Computed values

crystal  symmetry  system  functional  K0 [GPa]  measured
ordered Ga0.5Al0.5N  No. 160  -1% uniaxial strain along [1-100]  PBEsol  199  -
NiPdSn2  No. 164  -  PET-OMat-S (machine-learned potential)  107  -
ordered In0.75Ga0.25Sb  No. 215  -  LDA  50  -
zinc-blende BeSe  No. 216  -  LDA  84  bulk modulus 92 GPa (zincblende)
BeO  No. 225  -  PBEsol  253  BeO (wurtzite, P63mc): bulk modulus 224.4 GPa (298 K, adiabatic, Hill average from single-crystal constants, ultrasonic pulse)
alpha-H2Mg  No. 136  +4.5% shear strain between [001] and [100]  PBEsol  52  unstrained H2Mg (P42/mnm): bulk modulus 43 GPa (give or take 2, at room temperature)
ClNSr2  No. 166  -  PET-OMAD-S (machine-learned potential)  51  -
AuCaSb  No. 216  -  PBEsol  66  -
Al2CuRh  No. 225  -  PBEsol  171  -
NbV  No. 221  -  r2SCAN  179  NbV (alloy, Im-3m): bulk modulus 153.8 GPa (from elastic constants measured by in-situ neutron diffraction)
cubic AsB  -  at 3 GPa  PBE  144  AsB (zinc blende, F-43m) at ambient pressure: bulk modulus 148 GPa
HfZrCN  P4/mmm  -  PBEsol  261  -
TeZn  -  -  PBEsol  52  bulk modulus 51 GPa (cubic ZnS type, mean cation polyhedral modulus, equals crystal's by symmetry)
O8Sn3W  No. 71  -  PBEsol  162  -
KS2Y  No. 166  -  PBEsol  47  -
B2 CuY  -  -  PBEsol  78  bulk modulus 70.1 GPa (single crystal, from measured single-crystal elastic constants)
BeSeTeZn  No. 160  -  PBEsol  63  -
AgCuPt  No. 216  -  PET-OMat-S (machine-learned potential)  118  -
ferroelectric LiNbO3  No. 161  -  PBEsol  115  bulk modulus 115.4 GPa (single crystal, 298 K, constant E, Reuss value from measured single-crystal elastic constants)
GaBP2  P-4m2  -1% biaxial strain in the (001) plane  PBEsol  124  -
GaP  -  +1.2% biaxial strain in the (001) plane  PBEsol  80  unstrained GaP (F-43m): bulk modulus 89.8 GPa (adiabatic, ultrasonic)
Hf3MoN4  No. 187  -  r2SCAN  288  -
InN3ScY  No. 156  -  PBEsol  185  -
F6KMg2Rb  No. 225  -  PBEsol  74  -
ordered GaP0.5As0.5  No. 115  -  PET-OMAD-S (machine-learned potential)  71  -
In2Na2S3Se  No. 8  -  PBEsol  48  -
CTaV  No. 156  -  PBEsol  250  -
AgLa  No. 221  -  PBEsol  58  bulk modulus 48.9 GPa (270 K, from measured elastic constants)
ordered CoGe0.25Si0.75  No. 146  -  PBEsol  227  -
CNNbZr  No. 156  -  PBEsol  283  -
CCdSe3  No. 167  -  PBEsol  46  -
CaGe2Pd2  No. 139  -  PBEsol  99  -